Computed values

| formula | space group | method | remark | V/N [Å3/atom] | observed |
|---|---|---|---|---|---|
| GaIn$_2$As$_2$Sb | Imm2 | SevenNet-0 (machine-learned potential) | - | 29.7 | - |
| Mo3ReS3Se2Te3 | Cm | PBE+D3(BJ) | - | 20.2 | - |
| ordered Mg$_{0.75}$Zn$_{0.25}$O | C2/m | GGA-PBEsol | - | 9.4 | - |
| zinc-blende HgTe | - | LDA | doubtful | 33.2 | volume = 33.70 Å³/atom (diffraction) |
| ordered Sn$_{0.25}$Si$_{0.75}$O$_2$ | C2 | LDA | - | 12.7 | - |
| Pb$_3$SnCs$_4$I$_{12}$ | Pm | GGA-PBE | - | 48.2 | - |
| SnHfO$_4$ | Cmmm | r²SCAN | - | 12.3 | - |
| ScSbTe$_3$ | P2/m | PBE+D3(BJ) | - | 30.2 | - |
| Al2O3 | R3m | GGA-PBEsol | - | 9.1 | Al2O3 (R-3c): volume = 8.47 Å³/atom (diffraction) |
| HgHfO$_3$ | R32 | GGA-PBE | - | 15.3 | - |
| ordered Sn$_{0.5}$Si$_{0.5}$O$_2$ | C2 | rigid-ion Morse (force field) | - | 19.9 | - |
| ordered CaI$_{1.25}$Br$_{0.75}$ | Cm | PET-OMat-S (machine-learned potential) | - | 39.8 | - |
| PtBaSi$_3$ | I4mm | SevenNet-l3i5 (machine-learned potential) | - | 20.1 | - |
| FeCo$_3$ | Pm-3m | GGA-PBEsol | - | 10.6 | - |
| K4Ag2NbVS8 | F222 | r²SCAN | - | 27.1 | - |
| La3Y | P63/mmc | GGA-PBE | - | 36.6 | - |
| Zr$_2$HfSi$_3$O$_{12}$ | P2 | SevenNet-0 (machine-learned potential) | - | 16.5 | - |
| CdSe$_2$O$_5$ | C2/c | GGA-PBEsol | - | 15.0 | volume = 14.89 Å³/atom (298 K, diffraction) |
| eta-AuSn4 | Ccce | GGA-PBE | - | 26.3 | AuSn4 (Aea2): volume = 24.84 Å³/atom (diffraction) |
| hexagonal-diamond Ge | - | PET-MAD-S 1.6 (machine-learned potential) | - | 23.0 | Ge (Fd-3m): volume = 22.64 Å³/atom (298 K, diffraction) |
| ordered YRe$_2$Si$_{0.5}$Ge$_{0.5}$C | Amm2 | rev-vdW-DF2 | - | 15.8 | - |
| V2RhCoGe2 | Pmn21 | GGA-PBEsol | - | 13.3 | - |
| YSc5N6 | C2/m | LDA | - | 11.4 | - |
| ordered In$_{0.4}$Ga$_{0.6}$As$_{0.6}$Sb$_{0.4}$ | Cm | MACE-MPA-0 (machine-learned potential) | - | 28.5 | - |